Calculated properties

rhombohedral Y3B (No. 166) by r²SCAN → volume per atom 27.7 Å^3/atom
hexagonal dinickel germanide (Ni2Ge) (No. 189) by r²SCAN → volume per atom 11.7 Å^3/atom
orthorhombic AuPd4 (No. 71) by PBEsol → volume per atom 15.0 Å^3/atom
cubic PtPdSb4 (No. 227) by r²SCAN → volume per atom 23.9 Å^3/atom
tetragonal Rb2VBr5 (No. 107) by r²SCAN → volume per atom 36.6 Å^3/atom
tetragonal Ti2MnRh2AuGa2 (No. 115) by HSE12+SOC → volume per atom 14.1 Å^3/atom
monoclinic ordered Cd0.125Hg0.875Te (No. 12), under 0.5 GPa by PBEsol → volume per atom 26.9 Å^3/atom
orthorhombic SrYAuSe3 (No. 63) by PET-OMAD-S (machine-learned potential) → volume per atom 24.4 Å^3/atom
tetragonal ordered Ni5Al0.5Ga0.5As (No. 139) by BEEF-vdW → volume per atom 12.5 Å^3/atom
orthorhombic C3H20N4O10 (No. 42) by PET-OMat-S+D3(BJ) (machine-learned potential) → volume per atom 8.0 Å^3/atom; vs experiment: volume 8.10 Å³/atom (diffraction)
SC16 GaAs (Pa-3), -4.5% uniaxial strain along [111] by PET-MAD-S 1.6 (machine-learned potential) → volume per atom 20.6 Å^3/atom; vs experiment: unstrained GaAs (F-43m): volume 22.59 Å³/atom (diffraction)
trigonal Cd2SnS2Te (No. 156) by PBEsol → volume per atom 23.1 Å^3/atom
tetragonal La2CoGa8 (No. 123) by PBEsol → volume per atom 19.2 Å^3/atom
rhombohedral Bi3SbSeTe5 (No. 160), under 2 GPa by GFN1-xTB (tight binding) → volume per atom 28.3 Å^3/atom
tetragonal PtAg3 (No. 139) by PBEsol → volume per atom 16.1 Å^3/atom
C4Cl3CoO4Ge (R3) by r2SCAN+rVV10+SOC → volume per atom 18.7 Å^3/atom
orthorhombic C6H13ClN2 (No. 36), under 1 GPa by MACE-MPA-0+D3(BJ) (machine-learned potential) → volume per atom 8.8 Å^3/atom; vs experiment: C6H13ClN2 (Cmc21) at ambient pressure: volume 8.63 Å³/atom (295 K, diffraction)
orthorhombic ordered Ba0.5Sr0.5NiZnGe2 (No. 21) by PET-OMAD-S (machine-learned potential) → volume per atom 18.9 Å^3/atom
cubic KRuO3 (No. 221) by r²SCAN → volume per atom 11.6 Å^3/atom
triclinic In7N3Sb2As2 (No. 1), under 1 GPa by PBEsol → volume per atom 22.7 Å^3/atom
rhombohedral In2B3NSb4 (No. 160) by r²SCAN → volume per atom 20.6 Å^3/atom
orthorhombic ordered K0.2Na0.8Br (No. 71) by PBEsol → volume per atom 27.9 Å^3/atom
orthorhombic Co4Ni (No. 71), (100) plane strained biaxially by -1% by PET-OMat-S (machine-learned potential) → volume per atom 10.7 Å^3/atom
orthorhombic Sr3C (No. 67), under 0.5 GPa by CHGNet 0.3.0 (machine-learned potential) → volume per atom 34.6 Å^3/atom
tetragonal triniobium aluminide (Nb3Al) (No. 123) by PBEsol → volume per atom 17.0 Å^3/atom
hcp Ni (P63/mmc), -1% biaxial strain in the (10-10) plane by MACE-MPA-0 (machine-learned potential) → volume per atom 10.8 Å^3/atom; vs experiment: unstrained Ni (Fm-3m): volume 10.94 Å³/atom (293 K, diffraction)
rhombohedral Ni2AgIn4 (No. 166) by LDA → volume per atom 18.8 Å^3/atom
wolframite-type GaTaO4 (P2/c), -1% biaxial strain in the (010) plane by HSE06 → volume per atom 10.5 Å^3/atom
rhombohedral V8Ga4BC3 (No. 160), (0001) plane strained biaxially by +0.8% by PET-MAD-S 1.6 (machine-learned potential) → volume per atom 12.1 Å^3/atom
rhombohedral Sc4InAl2N7 (No. 166), under 1.5 GPa by SevenNet-0+D3(BJ) (machine-learned potential) → volume per atom 10.4 Å^3/atom
MgTi2Pt9 (P4/mmm) by HSE06 → volume per atom 14.9 Å^3/atom
monoclinic Pd5As (No. 12) by HSE06 → volume per atom 15.0 Å^3/atom; vs experiment: Pd5As (C2): volume 14.81 Å³/atom (diffraction)